Simulation summary

PET-OMat-S (machine-learned potential) gives cubic Cs3Sb in Fm-3m (-1% uniaxial strain along [110]) an average volume per atom of 51.0 Å3/atom.
HSE06@PBE gives ordered InSe0.75S0.25 in P3m1 a theoretical bandgap of 1.02 eV.
GGA-PBEsol predicts that Nb3Cr3C4 in P-3m1 (at 5 GPa) (remark: doubtful) has an average volume per atom of 11.1 Å3/atom.
GGA-PBEsol predicts that WC-type VN (+2% uniaxial strain along [1-100]) has a length of lattice vector a of 2.750 angstrom, a c of 2.617 angstrom, a ρ_calc of 6.374 g/cm3, an average nearest-neighbour interatomic distance of 2.044 angstrom, a shortest V–neighbor distance in the first coordination shell of 2.044 angstrom and a maximum distance from V to its first-shell neighbors of 2.061 angstrom. Measurements on unstrained VN (cubic, Fm-3m) find a density of 6.08 g/cm³ (theoretical (X-ray) density).
GGA-PBE gives Pb3ZrTi2O9 in Pm (remark: doubtful) an electron effective mass of 1.12 mₑ.
r²SCAN gives MnMg3Cs4F12 in R-3m a theoretical k-mesh bandgap (can be wider than the actual bandgap, values under 0.1 eV given as 0) of 4.67 eV.
GGA-PBEsol gives Ni6PtFe in Pmm2 (+1.5% biaxial strain in the (001) plane, other dimensions held) an average nearest-neighbour interatomic distance of 2.496 angstrom, a shortest Fe–neighbor distance in the first coordination shell of 2.489 angstrom and a maximum distance from Fe to its first-shell neighbors of 2.555 angstrom.
PET-OMat-S (machine-learned potential) gives L10 PtFe a relative energy E_rel vs. the CsCl-type polymorph of -175.8 meV atom⁻¹.
GGA-PBEsol gives rutile-type ZrO2 (remark: doubtful) an electron effective mass of 0.78 mₑ.
r²SCAN predicts that TiHfSr3O7 in I4mm (+1% biaxial strain in the (110) plane) has an electron effective mass of 0.72 mₑ.
WC predicts that TaHfGeO6 in Imm2 has a DOS near E_F (about ±0.2 eV) of 0.093 states/eV per atom.
PBEsol+D3(BJ) predicts that a two-dimensional (2D) nanosheet of ZnMgAsCl (+0.5% biaxial strain in its plane) (remark: doubtful) has an ionization energy of 5.10 eV.
GGA-PBE gives Cs2BaZrS4 in P-3m1 (at 2 GPa) a DOS near E_F (about ±0.2 eV) of 0.888 states/eV per atom.
GGA-PBE predicts that C15 TaV2 in Fd-3m (+3.6% biaxial strain in the (001) plane, other dimensions held) has a DOS near E_F (about ±0.2 eV) of 1.420 states/eV per atom, an E_strained − E_unstrained of 46.88 meV atom⁻¹ and an average in-plane stress (σ_xx + σ_yy)/2 (tensile > 0) of 12.75 GPa.
PBE+U predicts that Ca2MnVO6 in I4/mmm has an E_f of -2.67 eV atom⁻¹.
GGA-PBEsol predicts that CuAu-type InCuS2 (-2% uniaxial strain along [100]) (remark: without LO-TO splitting) has a highest phonon wavenumber at q = 0 (without LO–TO splitting) of 307 cm⁻¹. Experiment gives unstrained InCuS2 (I-42d) a highest zone-centre phonon of 328 cm⁻¹ (infrared spectroscopy).